formula  space group  case  method  remark  result  experimental value
Heusler SnFe2Ti  -  -  DFT (PBEsol)  -  formation energy from the elements -0.4 eV per atom  -
Tl2SrP2  C2/m  -  r2SCAN meta-GGA  -  atomic volume 28 Å3/atom  -
AgPdY2  P4/mmm  biaxially strained by +2% in the (110) plane  HSE06 hybrid DFT  doubtful  average Fermi velocity 6.530 10⁵ m/s; energy difference ΔE with respect to the unstrained lattice 6.772 meV atom⁻¹  -
Ni3Nb2Mg  P4/mmm  biaxially strained by -1.6% in the (001) plane  PET-OMAD-S (machine-learned potential)  -  wavenumber of the lowest-lying optical phonon at the Brillouin zone centre (negative if imaginary) 90.85 1/cm  -
FeCoNi2  P4/mmm  -2% biaxial strain in the (001) plane  DFT (PBEsol)  -  DOS near E_F (about ±0.2 eV) 0.718 states/eV per atom; average Fermi velocity 3.419 10⁵ m/s; spin polarisation in the vicinity of the Fermi level -42.46 %; largest atomic spin magnetic moment 2.663 μB; energy difference ΔE with respect to the unstrained lattice 9.413 meV atom⁻¹; average in-plane normal stress (+ tensile, − compressive) -7.701 GPa  -
CuSrSb  P-6m2  -  DFT (PBEsol)  -  directionally averaged resistivity–mean free path product 46.67 10⁻¹⁶ Ω m²; basal-plane ρλ 42.02 10⁻¹⁶ Ω m²; ρ_0λ along c 59.96 10⁻¹⁶ Ω m²; ν (Hill average) 0.246; isotropic aggregate V_P 4.102 km/s; aggregate shear-wave velocity V_S 2.381 km/s  CuSrSb (P63/mmc): longitudinal speed of sound 4.24 km/s (at room temperature, by ultrasonic pulses, on a polycrystal), transverse speed of sound 2.5 km/s (polycrystal, 295 K, ultrasonic pulse)
HgSn3S4  Cmmm  -  DFT (PBEsol)  -  DOS near E_F (about ±0.2 eV) 0.205 states/eV per atom  -
GaIr2Zr  I4/mmm  -  DFT (PBEsol)  -  DOS near E_F (about ±0.2 eV) 0.258 states/eV per atom; average Fermi velocity 8.068 10⁵ m/s; G_H 80.68 GPa; Hill-averaged Young's modulus 216.8 GPa; elastic modulus C11 285.1 GPa; elastic modulus C12 207.1 GPa  -
ZnBe2Se3  Cc  -  HSE06 hybrid DFT  -  formation energy from the elements -0.9 eV per atom  -
Al2In2CaBaTe8  P422  biaxially strained by -3% in the (001) plane  DFT (PBEsol)  -  atomic volume 32 Å3/atom  -
Zn2HgMgTe4  P-4m2  -  M11-L  -  calculated minimum direct energy gap 1.911 eV  -
SnAl2MgO6  R3  biaxially strained by +1.5% in the (0001) plane  DFT-LDA  -  atomic volume 10 Å3/atom  -
GaFe  P6/mmm  -  HSE06 hybrid DFT  -  magnetization M 1.2 Bohr magnetons per atom  -
VTiTaN3  P3  -  DFT (PBEsol)  -  wavenumber of the lowest-lying optical phonon at the Brillouin zone centre (negative if imaginary) 154.4 1/cm; basal-plane ρ_e-ph at 300 K 31.65 uOhm cm; phonon-limited electrical resistivity ρ_c at 300 K 21.95 uOhm cm; e-ph coupling constant 0.284; electronic MFP λ_e (T = 300 K) 8.903 nm  -
Al3GaIn2Sb6  P31m  -  evGW0@PBEsol  -  calculated minimum direct energy gap 0.983 eV  -
Na3KH2O2Cl2  Pm  -  HSE06 hybrid DFT  -  conduction-band effective mass 0.44 m₀  -
Sr2GeO4  P21/m  -  r2SCAN+D3(BJ)-ATM  -  calculated minimum direct energy gap 4.451 eV  -
HfNbSnS6  R3  -  r2SCAN+D3(BJ)  -  atomic volume 22 Å3/atom  -
In3Cu2La  P6/mmm  -  SG4  without LO-TO splitting  top zone-centre optical mode 221 1/cm  -
Mn3InC  Pm-3m  -  HSE06 hybrid DFT  -  calculated bandgap energy 0.0 eV  -
Al2Ag2La  I4/mmm  +3% strain applied along the [110] axis  HSE06 hybrid DFT  -  atomic volume 22 Å3/atom  -
SnMgCu2S2Se2  C2  -  r2SCAN meta-GGA  -  formation energy from the elements -0.7 eV per atom  -
ordered Mo0.5W1.5Nb  P4/mmm  -  PET-MAD-S 1.6 (machine-learned potential)  -  atomic volume 17 Å3/atom  -
HfCu2BaS4  I222  +1.2% strain applied along the [100] axis  evGW0@r2SCAN  -  calculated minimum direct energy gap 2.706 eV  -